Computed values

Ca3BeF8 in Cmmm by AM05 → formation energy from the elements -3.6 eV atom⁻¹
ScInGa2O6 in R3, +2.25% biaxial strain in the (0001) plane, other dimensions held by PBEsol → conduction-band effective mass 0.27 mₑ
BaGe2MgO8Sr2 in P-3m1, (0001) in-plane biaxial strain of -4.5% by PBE → calculated direct gap E_g,dir 3.896 eV
tetragonal rutile O2Sn, at a pressure of 5 GPa by PBE → lowest zone-center optical phonon frequency (negative if imaginary) 89.82 cm⁻¹
CaMg3H8 in Immm, at 6 GPa by PBEsol → orientationally averaged effective hole mass (harmonic average) 0.753 mₑ
AlCr2Se6V in R3, cell parameters taken from Cr2AlNbSe6 by rSCAN → total magnetic moment per atom 0.8 μB/atom
paraelectric LiNbO3 in R-3c, -1.5% biaxial strain in the (0001) plane by PET-OMat-S (machine-learned potential) → volume per atom 11 A^3/atom [observed: unstrained LiNbO3 (R-3c): volume = 10.29 Å³/atom (diffraction)]
AlB5N3P3 in P3m1 by GFN1-xTB (tight binding) → DOS within ~0.4 eV of E_F 0.072 states/eV per atom
diamond cubic Si in Fd-3m by B3LYP → calculated direct gap E_g,dir 3.910 eV [observed: smallest direct gap = 3.4 eV (298 K, at Γ)]
Fe8MoW3 in P3m1, (10-10) in-plane biaxial strain of +2% by SevenNet-0 (machine-learned potential) → E_strained − E_unstrained 10.92 meV atom⁻¹, average in-plane stress (tensile positive) 6.880 GPa
HfO6Pb2Sn in I4/m by PBEsol → unit-cell edge length a 5.728 angstrom, unit-cell parameter c 8.255 angstrom, crystallographic density D_x 9.902 g/cm3, mean distance to the closest neighbouring atom 2.176 angstrom, minimum first-shell coordination distance d_min of Pb 2.632 angstrom, largest Pb–ligand distance in the first coordination shell 3.178 angstrom
NiAs-type TiAs in P63/mmc, -0.8% biaxial strain in the (0001) plane by r2SCAN → unit-cell edge length a 3.641 angstrom, unit-cell parameter c 6.086 angstrom, crystallographic density D_x 5.836 g/cm3, mean distance to the closest neighbouring atom 2.595 angstrom, minimum first-shell coordination distance d_min of Ti 2.595 angstrom, largest Ti–ligand distance in the first coordination shell 2.595 angstrom [observed: unstrained TiAs (β, NiAs type, P63/mmc): a = 3.64, c = 6.15 Å]
LaTiAl2O6 in I-42m, at 1.5 GPa by PBE → unit-cell edge length a 5.208 angstrom, unit-cell parameter c 7.523 angstrom, crystallographic density D_x 5.480 g/cm3, mean distance to the closest neighbouring atom 1.983 angstrom
Ir3LaSi2 in P6/mmm by RPBE → DOS within ~0.2 eV of E_F 0.315 states/eV per atom
HgCr2S4 in Fd-3m by r2SCAN+rVV10 → total magnetic moment per atom 0.9 μB/atom [observed: saturation moment per atom = 0.8571 μB (2 K, SQUID magnetometry)]
Bi in Im-3m by PBE+D4 → calculated energy gap 0.0 eV [observed: Bi (phase not stated): band gap = 0.8 eV (monolayer, planar honeycomb bonded to SiC(0001), topologically nontrivial gap)]
GeSi7 in Pm, cell parameters taken from SnSi7 by PBEsol → G_H 57.27 GPa, E_VRH 134.8 GPa, ν_H 0.177, longitudinal wave velocity of the polycrystalline aggregate 7.500 km/s, v_t (polycrystal) 4.698 km/s
Li2O6TaV in R3 by r2SCAN (remark: doubtful: it includes the strain energy of another functional's geometry) → formation energy from the elements -2.7 eV atom⁻¹
Ge2TiV in Pmmm by PBEsol → v_t (polycrystal) 2.996 km/s, θ_D from the mean sound velocity 407.2 K
Si3C5, sheet by PBEsol (remark: doubtful) → ionization potential (IP) 5.0 eV
HfN2Zr in P-6m2 by PET-MAD-S 1.6 (machine-learned potential) (remark: without LO-TO splitting) → highest Γ-point phonon frequency 648 cm⁻¹
O4TaV in Cmmm, (100) in-plane biaxial strain of +1% by PBE → largest V–ligand distance in the first coordination shell 2.088 angstrom, (100) out-of-plane strain -0.376 %
Al2O3 in R3m, uniaxial [0001] strain of +1.2% by PBEsol → unit-cell edge length a 3.007 angstrom, unit-cell parameter c 17.50 angstrom, crystallographic density D_x 3.707 g/cm3, mean distance to the closest neighbouring atom 1.871 angstrom, minimum first-shell coordination distance d_min of Al 1.736 angstrom, largest Al–ligand distance in the first coordination shell 1.992 angstrom [observed: unstrained Al2O3 (phase not stated): density = 3.97 g/cm³ (298 K, fiber)]
Co3GeSi2Ti3 in P-6, (0001) in-plane biaxial strain of +2% by MS2 → DOS within ~0.2 eV of E_F 0.533 states/eV per atom, spin polarization ratio near the Fermi energy -20.90 %, largest atomic spin magnetic moment 0.956 μ_B